Computed values

Formula, Symmetry, Method, net magnetization [μ_B/atom], experimental value
Ni(UO2)2(PO4)2·12H2O, P-1, r²SCAN+U+rVV10, 0.0, -
Ba2InWO6, I4/mmm, r²SCAN+U, 0.0, -
OsHgCl5, P-1, r²SCAN+rVV10, 0.0, -
LiScVF6, P42nm, r²SCAN+U, 0.3, -
ordered Na2.5Li0.5CoCO7P, P1, r²SCAN+U, 0.0, -
UKCl6, C2, r²SCAN+U, 0.1, -
Ga6Fe6Y, Immm, r2SCAN, 1.0, "Ga6Fe6Y (alloy, I4/mmm): saturation moment per atom 0.6615 μB (magnetization)"
Cu2PbKBr6, P1, r²SCAN+rVV10, 0.1, -
Y2CoRhGa4, Amm2, r2SCAN, 0.0, -
potassium hexachlorotantalate(IV) (K2TaCl6), I4/mmm, r²SCAN+rVV10, 0.0, -
Rb3CaV2F9, P-3m1, r²SCAN+U, 0.0, -
Pt2RhMn, Cmmm, r2SCAN, 0.0, -
CuNi5Sb2, I4/mmm, r2SCAN, 0.1, -
Ni2V4P3, Amm2, r2SCAN, 0.0, -
Zn5PdTi2, I4/mmm, r2SCAN, 0.0, -
UCuCsS3, Cmcm, r²SCAN+rVV10, 0.3, -
BaMn2O3, Immm, r²SCAN+U, 0.0, -
Cs2AgPuBr6, C2/m, r²SCAN+U, 0.5, -
PuScO5, C2/c, r²SCAN+U, 0.0, -
PdAgNa2F6, P1, r2SCAN, 0.1, -
Cu2La3SrO8, Amm2, r2SCAN, 0.1, -
AmNpO3, Pnma, r²SCAN+U, 2.0, -
AgCo(SeO4)2, C2/m, r²SCAN+U, 0.0, -
VMoSb4, Cm, r2SCAN, 0.0, -